crystal & space group & system & theory & remark & result & experiment \\
\hline
ordered Hf$_{0.5}$Zr$_{0.25}$Ti$_{0.25}$NBr & - & free-standing 2D crystal & HSE06 & - & computed energy band gap 2.52 eV & - \\
cesium silver antimony chloride double perovskite & - & sheared by +5.4% between the [110] and [001] axes & PBEsol & without LO-TO splitting & highest Γ-point phonon frequency 269 cm-1 & unstrained Cs2AgSbCl6 (Fm-3m): highest zone-centre phonon 288 cm⁻¹ (powder, Raman) \\
silver (Ag) & Im$\bar{3}$m & - & PBEsol & - & volume 16.8 Å³ per atom & Ag (Fm-3m): volume 17.06 Å³/atom (diffraction) \\
Bi$_{3}$SbTe$_{6}$ & - & free-standing 2D crystal & HSE06@PBE & - & computed energy band gap 1.25 eV & - \\
ordered MgGe$_{0.5}$Si$_{0.5}$O$_{3}$ & Cc & - & PBE+D3(BJ) & doubtful: it includes the strain energy of another functional's geometry & formation energy per atom -2.44 eV/atom & - \\
tantalum arsenide (TaAs) & P6$_{3}$/mmc & - & revPBE & - & density of states N(E) averaged over approximately E$_{F}$ ± 0.2 eV 0.322 states/eV per atom & - \\
FeCoB2 & P21/m & -1.2% biaxial strain in the (010) plane & PET-OMat-S (machine-learned potential) & - & volume 7.8 Å³ per atom & - \\
6R-tantalum disulfide & - & R3m starting geometry (form 2) & PBE+D3(BJ) & - & density of states N(E) averaged over approximately E$_{F}$ ± 0.2 eV 0.536 states/eV per atom; Drude plasma energy ħω_p averaged over directions 3.495 eV; unscreened plasma energy in the basal plane 4.250 eV; bare c-axis plasma frequency ω$_{p}$,c 0.721 eV; ρ × λ (directional average) 17.20 10⁻¹⁶ Ω m²; in-plane ρλ product 11.63 10⁻¹⁶ Ω m² & TaS2 (P63/mmc): plasma energy 2.98 eV (single crystal, in the basal plane, in-plane reflectivity), plasma energy 2.98 eV (roughly, in the basal plane, from the integrated optical conductivity, on a single crystal) \\
SnGa4Te7 & P-3m1 & - & PBE+D3 & doubtful: it includes the strain energy of another functional's geometry & formation energy per atom -0.22 eV/atom & - \\
Sr$_{2}$ScTaO$_{6}$ (strontium scandium tantalum oxide) & P4/mmm & - & SevenNet-l3i5+D3(BJ) (machine-learned potential) & without LO-TO splitting & highest Γ-point phonon frequency 791 cm-1 & - \\
6H-silicon carbide & - & - & TPSS & - & relative total energy (Cm phase taken as zero) -627.0 meV atom⁻¹ & - \\
rhombohedral CsGeCl3 & R3m & +0.75% uniaxial strain along [1-100] & GW (G₀W₀@LDA) & - & computed min. direct gap 3.736 eV & - \\